Simulation summary

We ran PET-MAD-S 1.6 (machine-learned potential) on Zn₃Cd₃Se₂Te₄ (space group P3m1) and found that its elastic modulus C44 is 14.33 GPa.
We ran rSCAN on La2RuAlO6 (space group P4/mmm) (remark: doubtful) and found that its highest spin magnetic moment among all atomic sites is 0.759 Bohr magnetons.
We ran LAK on a two-dimensional structure of ordered In₀.₅Ga₀.₅Se (ε_biax = +2.25% in plane) and found that its energy difference ΔE with respect to the unstrained lattice is 7.973 meV/atom and its mean in-plane stress (σ_xx + σ_yy)/2 (negative in compression) is 1.623 N/m.
When MoSnS₄ (space group P6̄m2) ((0001) plane strained biaxially by +2.4%) is calculated with rev-vdW-DF2 (remark: doubtful), the energy difference ΔE with respect to the unstrained lattice is 14.99 meV/atom.
We ran PBE+D3 on AuLi₃ (space group Fm3̄m) and found that its electronic DOS in a window of about ±0.2 eV centered on the Fermi energy is 0.304 states/eV per atom and its average Fermi velocity is 7.693 10⁵ m/s.
When GaVS4 (space group Cmmm) (at 12 GPa) is calculated with PBEsol, the calculated band-gap energy is 0.00 eV.
We ran r2SCAN on ordered W₀.₇₅Mo₀.₂₅Se₀.₅Te₁.₅ (space group Pm) and found that its electronic DOS in a window of about ±0.4 eV centered on the Fermi energy is 0.244 states/eV per atom.
We ran PET-OMat-S+D3(BJ) (machine-learned potential) on Ga5Al3As2Sb6 (space group Pm) and found that its VRH shear modulus G is 29.62 GPa and its polycrystalline Young's modulus (Hill) is 75.21 GPa.
When Ta₃TiC₄ (space group Pmmm) (using the ZrTa₃C₄ cell parameters) is calculated with PBE, the mean distance to the closest neighbouring atom is 2.252 Å and the average distance from the Ti site to its 6 nearest neighbors is 2.259 Å.
When NiFe₂ (space group P3̄m1) ((0001) in-plane biaxial strain of -3.6%, no out-of-plane cell relaxation) is calculated with PBE, the mean distance to the closest neighbouring atom is 2.373 Å, the minimum distance from Ni to its nearest neighbors is 2.403 Å and the longest Ni–neighbour distance in the first coordination sphere is 2.461 Å.
When ErNi4Al8 (space group I4/mmm) is calculated with PBE, the V/N is 14.4 Å³ per atom.
When CsScV2O7 (space group Pmc21) is calculated with PBE+U, the highest spin magnetic moment among all atomic sites is 0.000 Bohr magnetons.
When Ru ((101̄0) plane strained biaxially by +0.75%) is calculated with PBEsol, the electronic DOS in a window of about ±0.2 eV centered on the Fermi energy is 0.807 states/eV per atom, the average Fermi velocity is 6.495 10⁵ m/s, the energy difference ΔE with respect to the unstrained lattice is 3.316 meV/atom and the ⟨σ_∥⟩ (tension positive) is 5.396 GPa.
We ran RPBE on ordered Li₀.₅Na₀.₅CoO₂ (space group C2/m) and found that its V/N is 9.3 Å³ per atom.
We ran PBEsol on ThB₂C (space group R3̄m) and found that its elastic modulus C33 is 346.3 GPa, its elastic modulus C44 is 94.44 GPa, its ν (Hill average) is 0.224, its v_L (polycrystal) is 6.319 km/s, its S-wave velocity of the polycrystalline material is 3.768 km/s and its Θ_D (elastic) is 541.0 K.
We ran HSE06@PBE on ferroelectric orthorhombic HfO₂ and found that its calculated lowest direct band-gap energy E_dir is 6.583 eV. When HfO2 (monoclinic, P21/c) is measured, the smallest direct gap is 5.61 eV (powder, 300 K, diffuse reflectance).
We ran PBE on AgRu (space group P-6m2) and found that its electronic DOS in a window of about ±0.2 eV centered on the Fermi energy is 1.473 states/eV per atom and its average Fermi velocity is 3.150 10⁵ m/s.
We ran PBE on SrIBr (space group P4/nmm) (at 1 GPa) and found that its V/N is 37.7 Å³ per atom.
We ran r²SCAN+rVV10 on SnH₄ (space group Pban) and found that its calculated lowest direct band-gap energy E_dir is 5.320 eV.
We ran PBEsol on ScInN2 (space group R-3m) (+0.8% biaxial strain in the (0001) plane) and found that its strain component in the direction normal to (0001) is -0.451 %.
We ran PET-OMat-S (machine-learned potential) on Pd₂CoFeB₂ (space group Fmm2) and found that its lowest zone-centre optic mode frequency (negative when imaginary) is -191.5 cm⁻¹.
We ran PET-OMAD-S+D3(BJ) (machine-learned potential) on InGa3SbAs3 (space group Pmm2) and found that its formation energy from the elements is -0.16 eV/atom.
We ran PBEsol on Ga₂Ni₉Nb (space group P4/mmm) ((001) plane strained biaxially by +2%) and found that its calculated band-gap energy is 0.00 eV.
When ScInO₃ (space group P3m1) ((112̄0) plane strained biaxially by +2.4%) is calculated with LDA, the CBM effective mass is 0.33 m_e.